DFT results

With r2SCAN, we obtain for calcite-type aluminium orthoborate a volume per atom of 7.9 Å³/atom. When it is measured, the volume is 7.91 Å³/atom (diffraction).
Calculations on CuOSeY (space group R-3m) with r2SCAN+rVV10 yield a volume per atom of 16.5 Å³/atom.
Calculations on the (210) face of ullmannite-type PdSbTe with r2SCAN yield a vacuum work function of 4.72 eV.
Calculations on KHCO2 (potassium methanoate) (space group Cmcm) with r2SCAN yield a r2SCAN-calculated ε_inf of 2.18.
With r2SCAN+rVV10, we obtain for ordered Mg0.25Hg0.5Cd0.25S (space group P-4m2) a volume per atom of 24.7 Å³/atom.
Calculations on PbIBr (lead bromoiodide) (space group Pnma) with HSE06 yield a calculated E_gap of 3.26 eV.
With r2SCAN+rVV10, we obtain for RhTeTh (space group P4/nmm) a volume per atom of 25.5 Å³/atom.
Calculations on As4Bi3O16Y (space group P-4m2) with DD-r2SCANH with spin-orbit coupling yield a calculated E_gap of 5.05 eV.
With our DFT code (r2SCAN), we obtain for 700 °C-grown Ge with 10^19/cm³ Ga doping (remark: an upper limit) a log10(compensating charge concentration [cm^-3]) of 12.
With r2SCAN, we obtain for Co2P2Tl (space group I4/mmm) a formation energy of -0.29 eV/atom.
With VASP (PBEsol), we obtain for 4H-SiC, doped with 10^18.6 cm⁻³ Al, grown at 1600 °C with anion share 1 and 10^−1 bar of hydrogen (remark: hydrogen from H2 or its compound with the anion, whichever gives it the lower chemical potential) a log10 of the hole concentration in cm⁻³ of 17.91, a log10(compensating charge concentration [cm^-3]) of 13.04 and a supersaturation Δμ of -0.973 eV.
Calculations on CuGaS2 grown at 900 °C (anion share 1, Cu share 1) with Li at a doping level of 10^17.2 cm⁻³ with VASP (PBEsol with hybrid band edges) yield a log10 of the hole concentration in cm⁻³ of 17.84, a log10(compensating charge concentration [cm^-3]) of 19.41 and a supersaturation Δμ of -1.09 eV.
With PBE, we obtain for NC–Si–NH–Si(O)–F dimers at −1% strain an energy cost of strain and steric crowding of 0.93 eV per dimer and an ionisation potential of 6.73 eV.
Calculations on CdZn4Cl10 (space group P42/n) with G0W0@r2SCAN (with r2SCAN's spin-orbit coupling added) yield a calculated lowest direct energy gap at the G0W0 level including spin–orbit interaction of 6.41 eV and a calculated difference between the direct and fundamental band gaps (G0W0+SOC) of 0.00 eV.
Calculations on Au3Mg2O6Ta (space group C2/m) with HSE06 yield a calculated E_gap of 1.94 eV.
Calculations on CuPo4Zn3 (space group P-43m) with r2SCAN+rVV10 yield a volume per atom of 30.0 Å³/atom.
Calculations on LaO2Rb (space group R-3m) with r2SCAN yield a hydrogenic donor binding energy of 56.37 meV, an effective donor Bohr radius aD of 7.3 angstrom and an ε_static (point-charge screening) of 17.9.
With r2SCAN (on a learned potential's structures, which DFT didn't relax again where its forces were small, with any size correction from that potential's own relaxations), we obtain for AgLa2Mg3 (space group P4_332) (ion: H, by: interstitial, directions: 3) a hydrogen interstitial migration energy for three-dimensional diffusion of 0.18 eV.
Calculations on c-AlN:Mg ([Mg] = 10^16.2 cm⁻³, growth temperature 1200 °C, anion share 1) with VASP (PBEsol with hybrid band edges) yield an acceptor ionization energy of 0.444 eV.
With our DFT code (r2SCAN-D4), we obtain for SiO2 with ATO topology at 390 K and 8 bar (10% CF4, bal. N2, swing to P_low = 0.02 bar) a desorption percentage of 95.5 %.
With r2SCAN, we obtain for antiperovskite InLa3O (space group Pm-3m) (remark: the magnetic order is undecided) a max. atomic moment of 0.02 μB, a magnetisation μ0M of 0.02 T, a Fermi-level spin polarization magnitude of 6 % and an energetic preference for ferromagnetism over the lowest-lying alternative ordering of 1 meV per magnetic atom.
Calculations on Si with 16% Ge, doped with 10^19.97 cm⁻³ Al, grown at 900 °C with VASP (PBEsol) yield a log10 of the hole concentration in cm⁻³ of 19.97, a log10(compensating charge concentration [cm^-3]) of 15.69, a log₁₀ solid solubility (cm⁻³) of 19.41 and a supersaturation Δμ of 0.160 eV.
With r2SCAN, we obtain for AsRhSi (space group P2_1/c) a volume per atom of 16.1 Å³/atom.
With vdW-DF3-opt2, we obtain for BaCaN (space group P-3m1) a formation energy of -0.71 eV/atom.